DFT results

We ran PBEsol on MnFe2SiGe in Pmma and found that its volume per atom is 12.3 A^3/atom.
We ran PBEsol on NiMnSb2 in P-3m1 (remark: not the ground state) and found that its volume per atom is 17.7 A^3/atom.
We ran AM05 on Cu6CoNb2Ti in P4mm and found that its volume per atom is 12.9 A^3/atom.
When GeBiSbSe4 in Cm is calculated with r2SCAN+rVV10, the volume per atom is 26.7 A^3/atom.
When MoTiN2 in R-3m is calculated with MACE-MPA-0 (machine-learned potential), the volume per atom is 9.9 A^3/atom.
When Cr4Ta3Hf in P4/mmm is calculated with r2SCAN, the volume per atom is 15.0 A^3/atom.
When SnGe in Amm2 is calculated with r2SCAN, the volume per atom is 23.2 A^3/atom.
We ran TPSS on CaK2I4 in I4/mmm and found that its volume per atom is 49.2 A^3/atom.
We ran HSE06 on rock-salt TaC in Fm-3m (+0.8% uniaxial strain along [110]) and found that its volume per atom is 11.1 A^3/atom. Measurements on unstrained TaC (Fm-3m) find a volume of 11.04 Å³/atom (diffraction).
When Ti8Cd in I4/mmm is calculated with PET-MAD-S 1.6 (machine-learned potential), the volume per atom is 17.7 A^3/atom.
When CoPt2TiGe2 in P-6m2 (external pressure of 6 GPa) is calculated with PET-OMat-S (machine-learned potential), the volume per atom is 14.3 A^3/atom.
When PtSnZrSe3Te3 in Cm (under biaxial strain of +0.8% in the (100) plane) is calculated with r2SCAN+D3(BJ), the volume per atom is 27.0 A^3/atom.
When C6H6In2F2O4 in P-1 (external pressure of 0.5 GPa) is calculated with PET-OMat-S+D3(BJ) (machine-learned potential), the volume per atom is 10.7 A^3/atom.
When SrCaAl2O5 in Cm is calculated with MACE-MPA-0 (machine-learned potential), the volume per atom is 12.3 A^3/atom.
We ran HSEsol+SOC on InRu4Zr5 in P4/mmm and found that its volume per atom is 17.7 A^3/atom.
When Zn4HgMgTe6 in P3m1 is calculated with r2SCAN, the volume per atom is 30.5 A^3/atom.
We ran BEEF-vdW on Cr2Ir in Fd-3m and found that its volume per atom is 12.5 A^3/atom.
We ran PET-OMat-S (machine-learned potential) on Mo6AlNb in P4/mmm and found that its volume per atom is 15.9 A^3/atom.
We ran r2SCAN on Ni2Mg in Fd-3m and found that its volume per atom is 12.7 A^3/atom. Experimentally, Ni2Mg (P63/mmc) has a volume of 13.29 Å³/atom (diffraction).
When InCu2RhSc4 in R-3m (external pressure of 16 GPa) is calculated with PET-OMat-S (machine-learned potential), the volume per atom is 16.2 A^3/atom.
When bismuth sulphide (Bi2S3) in P31c (under biaxial strain of -0.8% in the (0001) plane) is calculated with HSE06, the volume per atom is 26.4 A^3/atom. As measured, unstrained Bi2S3 (Pnma) has a volume of 25.36 Å³/atom (diffraction).
When Ga4In3BP8 in P3m1 is calculated with r2SCAN, the volume per atom is 21.2 A^3/atom.
When fluorite-type In2Au is calculated with PBEsol, the volume per atom is 23.4 A^3/atom. Experimentally, it has a volume of 22.91 Å³/atom (diffraction).
We ran LDA on CoPd2Zn in P4mm (+0.75% biaxial strain in the (001) plane) and found that its volume per atom is 12.8 A^3/atom.
When Al3GaBP5 in R3m (under biaxial strain of +1% in the (10-10) plane) is calculated with r2SCAN, the volume per atom is 19.0 A^3/atom.
We ran PET-OMat-S (machine-learned potential) on Ga2Cr5Ti in P-4m2 (uniaxially strained by +1.5% along [100]) and found that its volume per atom is 12.9 A^3/atom.
We ran r2SCAN+D3(BJ) on C6NH6Br3 in P21/m and found that its volume per atom is 13.7 A^3/atom. As measured, it has a volume of 14.00 Å³/atom (133 K, diffraction).
When Y4Ba3O9 in R3 (under biaxial strain of +2% in the (10-10) plane) is calculated with PBEsol, the volume per atom is 17.1 A^3/atom.
We ran SevenNet-0 (machine-learned potential) on uranium diantimonide (USb2) in P4/nmm (uniaxially strained by +1.5% along [100]) and found that its volume per atom is 26.9 A^3/atom. In experiments on unstrained USb2 (P4/nmm), the volume is 26.59 Å³/atom (diffraction).
When ordered Ta1.5Nb0.5Ru in P1 is calculated with r2SCAN, the volume per atom is 16.5 A^3/atom.
We ran r2SCAN+D3(BJ) on Pt4TiS4Se6 in P3m1 and found that its volume per atom is 20.4 A^3/atom.
When C2H6Br2SSe in P21/c (external pressure of 1 GPa) is calculated with rVV10, the volume per atom is 14.1 A^3/atom. In the lab, C2H6Br2SSe (P21/c) at ambient pressure shows a volume of 14.88 Å³/atom (100 K, diffraction).